Calculated properties

Compound & Symmetry & Case & Method & Remark & Result & expt. \\
\hline
trigonal Ga6P5As & P3m1 & - & DFT-PBE & - & ρ 4.211 g/cm^3; mean nearest-neighbour distance 2.394 Å; cell parameter a 3.908 Å; lattice parameter c 19.32 Å; average nearest-neighbor distance at the 4-coordinate Ga site 2.401 Å & - \\
cubic Li6MgCl8 & Fm-3m & -2.25% biaxial strain in the (110) plane & DFT (LDA) & - & ρ 2.402 g/cm^3; mean nearest-neighbour distance 2.438 Å; shortest Mg–X distance (X in the first shell) 2.433 Å; maximum distance from Mg to its first-shell neighbors 2.445 Å; strain along the (110) plane normal 1.507 % & - \\
monoclinic Au3Zn3SnGe & Pm & - & DFT-PBEsol & - & ρ 11.50 g/cm^3; mean nearest-neighbour distance 2.638 Å; cell parameter a 5.305 Å; lattice parameter b 4.288 Å; lattice parameter c 6.506 Å; conventional unit cell angle β 107.3 degrees & - \\
orthorhombic TaSiCSn & Pmm2 & - & DFT-PBE & - & ρ 8.263 g/cm^3; mean nearest-neighbour distance 2.145 Å; cell parameter a 2.992 Å; lattice parameter b 3.109 Å; lattice parameter c 7.341 Å; average nearest-neighbor distance at the 2-coordinate Ta site 2.707 Å & - \\
cubic Ti4C3N & Pm-3m & - & DFT-PBE & - & ρ 5.007 g/cm^3; mean nearest-neighbour distance 2.155 Å; cell parameter a 4.311 Å; average nearest-neighbor distance at the 6-coordinate Ti site 2.155 Å & - \\
trigonal HfWSi & P3m1 & - & DFT-PBEsol & - & ρ 12.43 g/cm^3; mean nearest-neighbour distance 2.548 Å; cell parameter a 3.269 Å; lattice parameter c 5.635 Å; average nearest-neighbor distance at the 6-coordinate Si site 2.584 Å & - \\
cubic boron nitride & - & +1.2% uniaxial strain along [110] & DFT-PBE & - & ρ 3.429 g/cm^3; mean nearest-neighbour distance 1.569 Å; shortest B–X distance (X in the first shell) 1.569 Å; maximum distance from B to its first-shell neighbors 1.581 Å; average Poisson strain -0.127 % & unstrained BN (cubic (c-BN), F-43m): density 3.49 g/cm³ \\
alpha-magnesium sulphate & - & - & DFT-PBEsol & - & ρ 3.016 g/cm^3; mean nearest-neighbour distance 1.567 Å; cell parameter a 5.172 Å; lattice parameter b 7.910 Å; lattice parameter c 6.480 Å; average nearest-neighbor distance at the 4-coordinate S site 1.483 Å & density 2.93 g/cm³, a = 5.175, b = 7.876, c = 6.495 Å (300 K, neutron powder diffraction, on the paper's own axes) \\
cubic La2TiVS6 & Fm-3m & - & DFT-PBEsol & - & ρ 4.814 g/cm^3; mean nearest-neighbour distance 2.485 Å; cell parameter a 9.225 Å; average nearest-neighbor distance at the 6-coordinate V site 2.285 Å & - \\
rhombohedral TaNbCN & R3m & - & DFT-PBE & - & ρ 11.19 g/cm^3; mean nearest-neighbour distance 2.196 Å; cell parameter a 3.152 Å; lattice parameter c 15.52 Å; average nearest-neighbor distance at the 6-coordinate Ta site 2.216 Å & - \\
tetragonal ordered AlP0.5As0.5 & P-4m2 & - & DFT-PBEsol & - & ρ 3.065 g/cm^3; mean nearest-neighbour distance 2.400 Å; cell parameter a 3.943 Å; lattice parameter c 5.572 Å; average nearest-neighbor distance at the 4-coordinate Al site 2.414 Å & - \\
tetragonal PbZrO3 (PZO) & P4mm & - & DFT-PBEsol & doubtful & ρ 7.977 g/cm^3 & PbZrO3 (Pbam): density 8.3 g/cm³ \\